AM05 predicts that the (11-20) surface of Cr2CO (P-6m2) (5.4 Å film) (remark: doubtful) has a density of states within about 0.2 eV of the Fermi level of 0.790 states/eV per atom. revTPSS gives the (110) surface of chalcopyrite CuBS$_2$ (film thickness 5.3 Å) (remark: doubtful: it includes the strain energy of another functional's geometry) a surface energy of 0.23 J/m². WC predicts that ZnAl (R-3m) has a density of states within about 0.4 eV of the Fermi level of 0.323 states/eV per atom. DFT-PBE gives the (100) surface of dicopper antimonide (Cu$_2$Sb) (P4/nmm, tetragonal) (film thickness 10.1 Å) a density of states within about 0.2 eV of the Fermi level of 0.304 states/eV per atom. r2SCAN+rVV10 predicts that the (010) surface of ZrTi$_5$N$_6$ (C2/m, monoclinic) (film thickness 9.2 Å) has a work function of 3.17 eV. PET-MAD-S 1.6 (machine-learned potential) predicts that In$_3$AlAsP$_2$Sb (Ima2, orthorhombic) has a formation energy of -0.36 eV per atom. DFT (LDA) gives As$_{S}$ (site 1 of 7) in Ta$_2$Mo$_2$S$_7$Te (Cm, monoclinic) (dopant: As, 7.14%) a density of states within about 0.4 eV of the Fermi level of 0.481 states/eV per atom. r2SCAN+SOC predicts that Mo$_{W}$ (site 2 of 4) in W$_4$Ge$_3$Si$_5$ (Cm, monoclinic) (site fraction 1/12) (remark: doubtful: it includes the strain energy of another functional's geometry) has a substitution energy of -0.67 eV. DFT (LDA) gives CuInSnO4 (Imma) a density of states within about 0.4 eV of the Fermi level of 0.202 states/eV per atom, a spin polarisation near the Fermi level of -51.90 % and a largest spin moment on one atom of 0.208 μB. HSE06@PBE predicts that an atomically thin sheet of In$_2$Ga$_2$SSe$_3$ (Cm, monoclinic) (2-layer stack) has a calculated band gap of 1.89 eV. DFT-PBEsol gives B$_{P}$ in a sheet of Ti$_2$Te$_2$P (dopant: B, 14.3%) a work function of 4.97 eV. DFT-PBEsol predicts that chalcopyrite AgInS2 (I-42d) has a volume of 23.8 Å³ per atom. Experimentally, AgInS2 (I-42d) has a volume of 24.16 Å³/atom (diffraction). EAM (force field) gives the (111) surface of W$_3$Ag (Pm-3m, cubic) (film thickness 4.6 Å) a surface energy of 1.77 J/m². PET-MAD-S 1.6 (machine-learned potential) predicts that the (11-20) surface of InGaN2 (P3m1) (10.0 Å film) has a surface energy of 1.39 J/m². DFT-PBE predicts that the (110) surface of Ba3Sr (Fm-3m) (13.7 Å film) (remark: doubtful: it includes the strain energy of another functional's geometry) has a surface energy of 0.33 J/m². HSE06@PBE predicts that RbKS$_3$ (Cmc2$_1$, orthorhombic) has a calculated band gap of 2.39 eV. DFT-PBEsol predicts that a (100) film of SnO2 (about 11 Å thick) has a lattice constant a of 3.191 Å, a lattice constant b of 10.66 Å, a mean distance to the nearest neighbour of 2.042 Å and a height between the outermost atoms of 10.42 Å. DFT-PBEsol gives Sn substituting for Sb in rhombohedral Sb (R-3m) (1 in 32) (remark: doubtful) a density of states within about 0.4 eV of the Fermi level of 0.182 states/eV per atom. DFT (LDA) gives a slab model of the (100) surface of ThNi (thickness ~14 Å, La replacing the outermost Th atoms) a density of states within about 0.2 eV of the Fermi level of 1.046 states/eV per atom. DFT-r2SCAN gives neutral V$_{Nb}$ in Hf$_3$NbC$_4$ (R-3m, rhombohedral) (32-atom supercell, elemental reference states) a formation energy of 7.53 eV. DFT-r2SCAN predicts that B$_{P}$ in tungsten monophosphide (WP) (P-6m2, hexagonal) (site fraction 1/18) (remark: doubtful: it includes the strain energy of another functional's geometry) has a substitution energy of 0.48 eV. MACE-MPA-0 (machine-learned potential) predicts that a neutral Te interstitial in Zn2SeTe (P3m1) (36-atom cell, from the pure elements) has a formation energy of 2.12 eV. DFT (LDA) gives NaLiSi4N6 (Cm) a mean electron effective mass of 0.49 electron masses. PW91 gives the (100) surface of t-zirconium oxide (film thickness 3.6 Å) (remark: doubtful: it includes the strain energy of another functional's geometry) a surface energy of 0.87 J/m². In experiments on ZrO2 (tetragonal, P42/nmc), the mean surface energy is 0.9 J/m² (nanostructure, surface enthalpy, nanocrystalline samples, area from XRD crystallite size, oxide melt solution calorimetry).